Cr₂AsTe₆ (space group P3̄1m, #162) | HSE | calculated band gap: 0.0 eV
GaAlBSb₃ (space group Cm, #8), P1 order with 57% unlike pairs | evGW0@r2SCAN | calculated band gap: 0.9 eV
ScPd₂Ga₄ (space group R3̄m, #166), +2% uniaxial strain along [11-20] | r²SCAN | calculated band gap: 0.0 eV
C₈H₄N₂S₂ (space group P2₁/c, #14) | r2SCAN+D3(BJ) | calculated band gap: 3.1 eV
LuCuSSe (space group C2/m, #12), on the lattice of ScCuSSe | HSE | calculated band gap: 1.9 eV
MoCoPt2 (space group Pmm2), spins parallel | HISS | calculated band gap: 0.0 eV
double perovskite Ca₃WO₆ | HSE | calculated band gap: 4.7 eV [lab value: band gap 3.6 eV (powder, diffuse reflectance)]
inverse perovskite Sr₃GeO (space group Pnma, #62), at 6 GPa | HSE | calculated band gap: 0.6 eV
MgCdHg2Te4 (space group P3m1) | HSE12 | calculated band gap: 1.0 eV
dimorphite (As4S3) (space group Pnma), +0.5% biaxial strain in the (001) plane | DFT-LDA | calculated band gap: 2.0 eV
AlB₄P₅ (space group Imm2, #44) | SCAN | calculated band gap: 0.7 eV
In₇P₂As₄Sb (space group R3m, #160), at 2 GPa | HSE | calculated band gap: 0.0 eV
ordered MnP₀.₂₅As₀.₇₅ (space group Pm, #6) | HSE | calculated band gap: 0.0 eV
Sb₄Te₄Se₃S (space group P1, #1), -1% uniaxial strain along [010] | HSE12s | calculated band gap: 0.0 eV
Cu₂ZnGeSTe₃ (space group Amm2, #38) | SOGGA11 (remark: doubtful: it relaxed to a cell whose proportions differ from the given one's by over 8%) | calculated band gap: 0.0 eV
C₆H₅FN₂S₂ (space group P2₁/c, #14) | DD-r2SCANH | calculated band gap: 5.3 eV
CH₈N₄O₄S (space group P1̄, #2), at 2 GPa | DD-r2SCANH | calculated band gap: 9.3 eV
MgCdZn₄Se₆ (space group Cm, #8), on the lattice of MgCdZn4S6 | GGA-PBEsol | calculated band gap: 1.9 eV
alpha-CO, -2.4% uniaxial strain along [001] | DD-RSH-CAM (remark: doubtful: the cells may differ in a second way, such as a distortion that only some of them made, so their differences needn't come from the stated change) | calculated band gap: 12.9 eV
Na5AgAs2 (space group R-3m) | r²SCAN | calculated band gap: 0.8 eV
RhNiCu₃Al₅ (space group P4mm, #99) | AM05 | calculated band gap: 0.0 eV
BC₂V₆ (space group R3̄, #148), -0.5% biaxial strain in the (0001) plane | DFT-LDA | calculated band gap: 0.0 eV
CO₂ (space group P4₂/mnm, #136) | HLE16 | calculated band gap: 8.3 eV
HfTe₅ (space group Cmcm, #63), -1.5% uniaxial strain along [001] | B1WC | calculated band gap: 0.3 eV [lab value: unstrained HfTe5 (Cmcm): band gap 0.02 eV (single crystal, Arrhenius fit of resistance)]